DFT results

| Formula | Symmetry | System | measured | Theory | Remark | Result |
|---|---|---|---|---|---|---|
| ScTiV2P2 | I4mm | - | - | AM05 | doubtful: it includes the strain energy of another functional's geometry | formation energy -1.12 eV/atom |
| SrGaAlS4 | P4/nbm | - | - | PBEsol | - | static dielectric constant 9.1 |
| Al1 Ga1 N1 P1 | No. 25 | - | - | PBEsol | - | formation energy -0.52 eV/atom |
| TaGe2 | P6222 | - | volume 15.79 Å³/atom (diffraction) | r2SCAN | - | volume 16.0 Å³/atom |
| Ga1 In3 S2 Se4 | No. 1 | - | - | SevenNet-0+D3(BJ) (machine-learned potential) | - | formation energy -0.56 eV/atom |
| Bi2 Ga7 P3 Sb2 | No. 160 | constrained to the In7P3Bi2Sb2 lattice | - | LDA | - | computed band gap 0.00 eV |
| Sc6AlGaSi4 | C2/m | - | - | PBEsol | - | formation energy -0.74 eV/atom |
| Ge1 Ni3 | No. 194 | uniaxially strained by -1.2% along [1-100] | - | r2SCAN | - | volume 11.0 Å³/atom |
| Ba1 Ca1 Li2 Sb2 | No. 164 | - | - | PBE0 | - | computed smallest direct gap 2.018 eV |
| As1 Ga2 Mg4 N8 P1 | No. 6 | - | - | r2SCAN | - | mean electronic relative permittivity 4.518; long-wavelength refractive index (mean over directions) 2.126 |
| Al1 Au3 Zn2 | No. 65 | - | - | HSE03 | - | computed band gap 0.00 eV |
| titanium orthosilicate | No. 13 | - | - | BEEF-vdW | - | volume 9.2 Å³/atom |
| Be4 Cs1 P3 | No. 123 | at a pressure of 4 GPa | - | PBEsol | without LO-TO splitting | highest zone-center phonon frequency 632 cm-1 |
| Al1 Fe1 Mn1 W1 | No. 216 | - | - | BEEF-vdW | - | lowest optical phonon at the zone centre (negative if imaginary) 184.3 cm⁻¹ |
| Al4 Rh3 W1 | No. 47 | - | - | HSE06 | - | formation energy -0.92 eV/atom |
| cadmium cyanamide | No. 166 | - | - | HSE06 | - | computed smallest direct gap 3.697 eV |
| Ru6Zn4SiGe | C2/m | - | - | r2SCAN | - | mean distance from Si to its 8 nearest neighbours 2.506 Å; mean distance from Ge to its 8 nearest neighbours 2.533 Å |
| ordered SrMg0.5Zn0.5 | No. 123 | - | - | PBEsol | - | elastic Debye temperature 213.6 K |
| Ca1 O8 Sc4 Sr1 | No. 216 | - | - | rigid-ion Morse (force field) | - | transverse speed of sound in a polycrystal 3.126 km/s; elastic Debye temperature 436.4 K |
| Cu1 S1 Se1 Y1 | No. 35 | - | - | r2SCAN | without LO-TO splitting | highest zone-center phonon frequency 333 cm-1 |
| K2SnHfSe4 | P2/m | +2.25% shear strain between [100] and [010] | - | PET-MAD-S 1.6 (machine-learned potential) | - | energy relative to the unstrained cell 1.362 meV/atom; shear stress 0.703 GPa |
| Ge2 Ir1 Sr1 | No. 166 | constrained to the SrNiGe2 lattice | - | r²SCAN+rVV10 | - | density of states within about 0.2 eV of the Fermi level 0.443 states/eV per atom; mean Fermi velocity 5.114 10⁵ m/s |
| RhRu3 | P63/mmc | - | - | SevenNet-l3i5 (machine-learned potential) | without LO-TO splitting | highest zone-center phonon frequency 238 cm-1 |
| CaYCu2Ge2 | P-3m1 | - | - | r2SCAN | doubtful: it relaxed to a cell whose proportions differ from the given one's by over 8% | elastic constant C33 72.73 GPa; elastic constant C44 45.42 GPa; Poisson's ratio (Hill average) 0.276; longitudinal speed of sound in a polycrystal 4.789 km/s; transverse speed of sound in a polycrystal 2.664 km/s; elastic Debye temperature 325.6 K |
| Na2 S3 Sc2 Te1 | No. 5 | constrained to the Na2Al2S3Te lattice | - | PBEsol | - | lowest optical phonon at the zone centre (negative if imaginary) 55.32 cm⁻¹; mean electronic relative permittivity 5.403; long-wavelength refractive index (mean over directions) 2.325 |
| B2 Mg1 S3 Se1 | No. 8 | +0.75% (100) biaxial strain | - | HSE06 | - | lattice constant a 9.780 Å; lattice constant b 5.304 Å; lattice constant c 6.911 Å; density 2.835 g/cm³; mean distance to the nearest neighbour 2.035 Å; shortest distance from Mg to its first shell of neighbours 2.553 Å |
| Mg2 Ta1 Ti1 | No. 123 | - | - | PBEsol+SOC | - | net magnetic moment 0.23 μB/atom |
| Mo3 Ta5 | No. 65 | - | - | AM05 | - | density of states within about 0.2 eV of the Fermi level 0.846 states/eV per atom |
| Al1 Ga1 S1 Se2 | No. 9 | -4.5% (001) biaxial strain | - | HSE06+BSE | - | refractive index at 589 nm with excitons 2.800 |
| iron carbodiimide | No. 166 | - | - | AM05 | - | net magnetic moment 0.00 μB/atom |
| Ag2 In1 | No. 227 | - | - | PBEsol | - | lowest optical phonon at the zone centre (negative if imaginary) -50.43 cm⁻¹ |
| Ge1 Ir1 Sr2 | No. 160 | - | - | SevenNet-0 (machine-learned potential) | - | elastic constant C44 0.69 GPa; Poisson's ratio (Hill average) 0.378 |